First-principles data

We ran LDA on InSc$_{4}$N$_{5}$ (space group R-3m, No. 166) (+1% biaxial strain in the (0001) plane) and found that its mean electron mass is 0.37 m_e.
When Cd$_{4}$SeTe$_{3}$ (space group Pmm2, No. 25) is calculated with LDA, the elastic Debye temperature is 170.5 K.
When Al$_{2}$GaInN$_{4}$ (space group P-42m, No. 111) (-0.5% biaxial strain in the (001) plane) is calculated with PBEsol, the lowest optical phonon at the zone centre (negative if imaginary) is 153.6 cm⁻¹ and the mean electronic relative permittivity is 5.692.
When NiSi$_{2}$ (space group P-3m1, No. 164) is calculated with PBE (remark: doubtful), the mean Fermi velocity is 9.487 10⁵ m/s.
When InSe (R3m) is measured, the smallest direct gap is 1.35 eV (rhombohedral). When 3R-InSe is calculated with PBE+D3, the theoretical smallest direct gap is 0.293 eV.
When TiHf$_{3}$O$_{8}$ (space group P4/mmm, No. 123) (on the lattice of Hf3ZrO8) is calculated with PBE, the mean distance to the nearest neighbour is 2.202 Å and the mean distance from the Ti site to its 8 nearest neighbours is 2.179 Å.
Experiment gives MnTe (P63/mmc) a volume of 24.89 Å³/atom (diffraction). When MnTe (space group Fm-3m, No. 225) is calculated with CHGNet 0.3.0 (machine-learned potential), the volume is 23.7 Å³/atom.
We ran PBE on NbTaNa$_{2}$O$_{6}$ (space group R3, No. 146) (-1.5% biaxial strain in the (0001) plane) (remark: doubtful) and found that its hole mass (harmonic mean over directions) is 2.536 m_e.
We ran PET-MAD-S 1.6 (machine-learned potential) on GaInP$_{2}$ (space group P-4m2, No. 115) and found that its energy of formation is -0.42 eV/atom.
When Mn3Ir (space group P63/mmc) is calculated with r2SCAN, the density of states within about 0.2 eV of the Fermi level is 1.079 states/eV per atom.
We ran EAM (force field) on Ru (+2% biaxial strain in the (0001) plane, other dimensions held) (remark: without LO-TO splitting) and found that its top optical phonon is 335 cm-1.
We ran PBEsol on a sheet of MoTe2 (-0.8% biaxial strain in its plane) and found that its density of states within about 0.2 eV of the Fermi level is 0.260 states/eV per atom, its energy relative to the unstrained cell is 2.089 meV/atom and its mean in-plane stress, positive in tension is -1.072 N/m.
We ran PBE0@PBE on SnSi$_{2}$O$_{6}$ (space group C2, No. 5) and found that its theoretical band gap is 6.12 eV.
When cubic NbSrO$_{3}$ (-2.4% biaxial strain in the (001) plane) is calculated with PBE (remark: doubtful), the energy relative to the unstrained cell is 18.92 meV/atom.
When Bi2O2Se (space group I4/mmm) (-0.8% uniaxial strain along [001]) is calculated with PBEsol, the mean transverse strain is 0.162 %.
When unstrained FeB2 (P6/mmm) is measured, the volume is 8.12 Å³/atom (diffraction). When FeB$_{2}$ (space group P6/mmm, No. 191) (+1.2% uniaxial strain along [0001]) is calculated with PBEsol, the volume is 7.1 Å³/atom.